We ran DFT-PBE on the (111) surface of Rh (Fm-3m) (4.4 Å film) and found that its surface energy γ is 1.99 J m⁻².
When the Si₂CGe (11-20) surface (P3m1) (film thickness 5.2 Å) is calculated with DFT-PBEsol, the DOS within ~0.2 eV of EF is 0.258 states/eV per atom.
When La₃YTa₂Nb₂O₁₆ (C2) is calculated with hybrid DFT (HSE06), the calculated bandgap is 5.34 eV.
We ran DFT (LDA) on CdAl₂SO₃ (R-3m) (remark: doubtful: it includes the strain energy of another functional's geometry) and found that its excess enthalpy over a mechanical mixture of Fd-3m CdAl₂O₄ and Fd-3m CdAl₂S₄ is 169.8 meV/atom.
We ran DFT-PBEsol on a nitrogen atom occupying a carbon lattice site (site 1 of 4) in GeSi₃C₄ (P3m1) (on 1 of 16 sublattice sites) and found that its ΔE_sub is -0.08 eV.
We ran DFT-PBE on the hexagonal Y₂O₃ (11-20) surface (P-3m1) (film thickness 11.0 Å) and found that its mean nearest-neighbor separation is 2.204 angstrom, its geometric slab thickness excluding atomic radii is 9.406 angstrom and its shortest nearest-neighbor distance is 2.095 angstrom.
We ran DFT-PBE on a (110)-oriented film of Li (roughly 11 Å in thickness, outermost Li sites occupied by Cd) and found that its DOS within ~0.2 eV of EF is 0.525 states/eV per atom.
We ran DFT-PBE on the CdZnSe₂ (11-20) surface (P3m1) (film thickness 6.1 Å) and found that its electron affinity χ is 3.55 eV.
We ran DFT-PBE on an arsenic atom occupying a sulfur lattice site (site 2 of 3) in Pb₃Sn₂S₅ (C2/m) (on 1 of 15 sublattice sites) and found that its cell length a is 13.94 angstrom, its cell length b is 4.200 angstrom, its unit cell dimension c is 10.29 angstrom, its mean dopant-site bond length (CN = 6) is 2.942 angstrom and its ΔV/V (per-atom volumes) is -0.680 %.
When a neutral carbon vacancy defect (site 2 of 3) in SiC (P3m1) (supercell of 24 atoms, under carbon-rich conditions) is calculated with DFT-PBEsol (remark: doubtful: it includes the strain energy of another functional's geometry), the defect formation enthalpy ΔHf is 2.83 eV.
When the (001) surface of Hf2Au (I4/mmm) (11.5 Å film) is calculated with DFT (r2SCAN), the DOS within ~0.2 eV of EF is 1.370 states/eV per atom.
When PbSnO₂ (P2₁/m) is calculated with HSE06@PBE, the calculated bandgap is 1.13 eV.
When the GeSiO₄ (100) surface (P-42₁m) (film thickness 8.5 Å) is calculated with DFT (r2SCAN), the electron affinity χ is 5.04 eV.
We ran r2SCAN+D3(BJ)-ATM on a (10-11)-oriented film of NaNbO₃ (roughly 9 Å in thickness, outermost O sites occupied by S) and found that its electron affinity χ is 3.51 eV.
When the β-CuCl (11-20) surface (film thickness 7.4 Å) is calculated with DFT-PBEsol, the surface energy γ is 0.06 J m⁻².
When PbGeBi2Te5 (P1) is calculated with HSE06@PBE, the calculated bandgap is 0.56 eV.
We ran DFT-PBE on a zinc atom occupying a lithium lattice site (site 2 of 2) in Li₄GeSiS₆ (Cm) (on 1 of 12 sublattice sites) and found that its net spin magnetic moment per cell is 1 μ_B and its largest local magnetic moment (spin contribution) is 0.159 μ_B.
We ran SevenNet-0+D3(BJ) (machine-learned potential) on a fluorine atom occupying an oxygen lattice site (4-fold site) in yavapaiite-type BaGeP₂O₈ (on 1 of 24 sublattice sites) and found that its ΔE_sub is 0.74 eV.
We ran DFT-PBE on the TiIrO₄ (100) surface (I-4m2) (film thickness 7.7 Å) and found that its DOS within ~0.2 eV of EF is 0.350 states/eV per atom.
We ran DFT-PBE on the cubic GaP (110) surface (film thickness 7.7 Å) and found that its surface energy γ is 0.73 J m⁻². When it is measured, the surface energy is 1.9 J/m² (zinc-blende, (110) face).
When Ge2SSe (Pmn21) is calculated with rev-vdW-DF2, the cell length a is 3.786 angstrom, the cell length b is 10.77 angstrom and the unit cell dimension c is 4.356 angstrom.
When K (Fm-3m) is calculated with RPBE, the volume per atom is 78.8 Å^3/atom. Measurements on K (Im-3m) find a volume of 75.62 Å³/atom (diffraction).
When the perovskite BaZrS₃ (100) surface (film thickness 3.5 Å) is calculated with HSE06@PBE, the electron affinity χ is 3.46 eV.
When a cadmium atom occupying a boron lattice site in calcite-type GaBO₃ (on 1 of 8 sublattice sites) is calculated with DFT (r2SCAN), the net spin magnetic moment per cell is 1 μ_B and the largest local magnetic moment (spin contribution) is 0.200 μ_B.
We ran DFT-PBE on Ni2SiGe (Pmc21) and found that its volume per atom is 13.0 Å^3/atom.
We ran MACE-MPA-0 (machine-learned potential) on B₆N₃AsP₂ (P31m) and found that its E_form is -0.16 eV per atom.
We ran DFT-PBE on Pb4SeS3 (Pm-3m) and found that its G_VRH is 28.66 GPa, its modulus of elasticity (Hill average) is 72.33 GPa, its excess enthalpy over a mechanical mixture of Fm-3m PbS and Fm-3m PbSe is 10.03 meV/atom, its Poisson's ratio (Hill) is 0.262, its polycrystalline longitudinal sound velocity is 3.451 km s⁻¹ and its vt (polycrystal) is 1.960 km s⁻¹.
We ran DFT-PBEsol on the Ta₂O₅ (010) surface (Pmmn) (film thickness 19.5 Å) and found that its electron affinity χ is 4.75 eV. In experiments on Ta2O5 (phase not stated), the electron affinity is 3.2 eV.
We ran rev-vdW-DF2 on GeTe₃S (Cm) and found that its mean layer spacing is 11.41 angstrom.
When a sodium atom occupying a barium lattice site in BaSr (Pm-3m) (on 1 of 16 sublattice sites) is calculated with DFT-PBE, the cell length a is 4.885 angstrom, the mean dopant-site bond length (CN = 8) is 4.117 angstrom and the ΔV/V (per-atom volumes) is -1.086 %.
When Cd2Hg3SeTe4 (Imm2) is calculated with Stillinger-Weber (force field) (remark: without LO-TO splitting), the highest phonon wavenumber at q = 0 (without LO–TO splitting) is 202 1/cm.
When a zinc atom occupying a silicon lattice site (next to 2 Si, 4 Ti and 3 Zr) in ZrTiSi₂ (P2₁/m) (+1% biaxial strain in the (100) plane (indexed on the ordered cell), 25% Zn doping) is calculated with DFT (LDA), the DOS within ~0.4 eV of EF is 0.599 states/eV per atom.